DFT (r2SCAN) predicts that hexagonal C2 Ta1 Zr1 (P-6m2, hexagonal) (on the lattice of ZrWC2) has a ρ(300 K) of 61.2 μΩ cm. DFT (PBEsol) predicts that tetragonal Ba1 Ni2 P2 (I4/mmm, tetragonal) has a ρ(300 K) of 29.7 μΩ cm. DFT (PBEsol) gives Os (P63/mmc) (at 3 GPa) a ρ(300 K) of 6.7 μΩ cm. In the lab, Os (hexagonal close packed, P63/mmc) at ambient pressure shows a resistivity of 9.5 μΩ cm (293 K). DFT (PBEsol) predicts that tetragonal Ir1 O2 (P42/mnm, tetragonal) (at 1.5 GPa) has a ρ(300 K) of 7.8 μΩ cm. Measurements on Ir1 O2 (P42/mnm) at ambient pressure find a resistivity of 50 μΩ cm (300 K). DFT (PBEsol) predicts that tetragonal C1 Hf1 N2 Zr2 (I4/mmm, tetragonal) (on the lattice of Ti2HfCN2) has a ρ(300 K) of 7.8 μΩ cm. DFT (PBEsol) gives BaAu2 (P6/mmm) (+0.5% biaxial strain in the (10-10) plane) a ρ(300 K) of 19.1 μΩ cm. DFT (PBEsol) predicts that rock salt TiC (Fm-3m, cubic) has a ρ(300 K) of 12.4 μΩ cm. In the lab, it shows a resistivity of 52 μΩ cm. DFT (PBEsol) gives Ti3HfCN3 (P4mm) a ρ(300 K) of 26.6 μΩ cm. DFT (PBEsol) gives hexagonal Au1 Ge1 Lu1 (P63mc, hexagonal) (remark: doubtful) a ρ(300 K) of 69.2 μΩ cm. In experiments on it, the resistivity is 90 μΩ cm (polycrystal, 300 K). DFT (PBEsol) predicts that cubic Li (Im-3m, cubic) (-4.5% biaxial strain in the (001) plane) has a ρ(300 K) of 10.6 μΩ cm. In experiments on unstrained Li (Im-3m), the resistivity is 8.55 μΩ cm (DC). DFT (PBEsol) predicts that B2 PdCu (Pm-3m, cubic) (+1.2% biaxial strain in the (001) plane) has a ρ(300 K) of 4.6 μΩ cm. Measurements on unstrained PdCu (Pm-3m) find a resistivity of 5.48 μΩ cm (polycrystal, 295 K, resistometry). DFT (PBEsol) predicts that fcc VH2 has a ρ(300 K) of 12.1 μΩ cm. DFT (PBEsol) gives tetragonal Cd1 Ti2 (I4/mmm, tetragonal) (-0.8% biaxial strain in the (001) plane) a ρ(300 K) of 31.4 μΩ cm. DFT (PBEsol) predicts that MoGe (P-6m2) has a ρ(300 K) of 14.2 μΩ cm. DFT (PBEsol) predicts that β-CoGa has a ρ(300 K) of 7.5 μΩ cm. DFT (PBEsol) gives RuAgRh2 (P3m1) a ρ(300 K) of 19.4 μΩ cm.